Simulation summary

Formula & Symmetry & Case & lab value & Theory & Cell volume per atom [A^3/atom] \\
\hline
full-Heusler Fe$_{2}$VGa & - & - & - & r2SCAN & 12 \\
Ni$_{9}$Ge & Cmmm & - & - & r2SCAN & 11 \\
Sr$_{4}$Y$_{4}$Mn$_{2}$Fe$_{3}$Zr$_{3}$O$_{24}$ & P2$_{1}$/c & - & - & r2SCAN & 12 \\
Y$_{2}$MoO$_{5}$ & C2/m & - & - & r2SCAN & 13 \\
Ca$_{2}$SnS$_{4}$ & P2$_{1}$/m & - & - & r²SCAN+rVV10 & 23 \\
CaCuNiTe3 & P4/nmm & - & - & r2SCAN & 28 \\
ordered Zr$_{0.5}$Ti$_{0.5}$O & P$\bar{6}$ & - & - & r2SCAN & 12 \\
NiGe$_{4}$ & R$\bar{3}$m & - & - & r2SCAN & 19 \\
BiScSnO$_{5}$ & P2$_{1}$/c & - & - & r²SCAN+rVV10 & 13 \\
Mn$_{4}$Cu$_{2}$Ga$_{2}$N & I4/mmm & - & - & r2SCAN & 13 \\
PtSnO$_{3}$(CO$_{3}$) & P1 & - & - & r²SCAN+rVV10 & 11 \\
Ta$_{4}$O$_{5}$ & P4$_{2}$/nmc & - & - & r2SCAN & 12 \\
InSb & P4$_{2}$/mnm & spin polarization neglected & InSb (F-43m): volume = 34.12 Å³/atom (diffraction) & r²SCAN+rVV10 & 37 \\
Ti$_{2}$Ni$_{4}$P$_{3}$ & Pm & - & - & r²SCAN+rVV10 & 12 \\
YBiSnO$_{6}$ & P321 & - & - & r²SCAN+rVV10 & 13 \\
Cr2TiNb16VO14 & P4/mmm & - & - & PBEsol & 12 \\